First-principles data

compound	symmetry	case	functional	result	measured
La$_{2}$CdS$_{2}$I$_{4}$	R-3m, no. 166	-	r²SCAN+rVV10	cell volume per atom 36 Å3/atom	-
EuTaWO$_{6}$	P4mm, no. 99	-	r2SCAN meta-GGA	largest atomic magnetic moment 6.67 Bohr magnetons; magnetisation μ$_{0M}$ 0.00 T; absolute DOS spin polarization at E$_{F}$ 0.0 %; energy gain of the FM state over the most stable alternative spin configuration -14 meV per magnetic atom	-
PtF$_{4}$	Cmce, no. 64	spin-unpolarized	DFT (PBE)	cell volume per atom 14 Å3/atom	PtF4 (Fdd2): volume 12.71 Å³/atom (293 K, diffraction)
Hf$_{3}$Te$_{2}$S$_{2}$Br$_{4}$	P2/m, no. 10	-	HSE06 hybrid DFT	theoretical smallest valence-to-conduction band separation at the same k-point 1.22 eV	-
NaCu$_{2}$NbS$_{4}$	Ama2, no. 40	-	r²SCAN+rVV10	calculated density 3.41 g/cm³; E$_{hull}$ (compound itself excluded from the hull) 34 meV/atom; cohesive energy 4.42 eV atom⁻¹	-
AgFeCl$_{6}$	P2/m, no. 10	-	r²SCAN+rVV10	ΔE$_{f}$ -0.8 eV atom⁻¹	-
Hg$_{3}$Te$_{2}$Se	Cc, no. 9	-	r²SCAN+rVV10	calculated density 7.91 g/cm³; E$_{hull}$ (compound itself excluded from the hull) 13 meV/atom; cohesive energy 1.84 eV atom⁻¹; total DOS at the Fermi energy 0.01 per eV per atom	-
tetragonal CuRh$_{2}$O$_{4}$	-	-	HSE06 hybrid DFT	theoretical E$_{g}$ 1.5 eV	-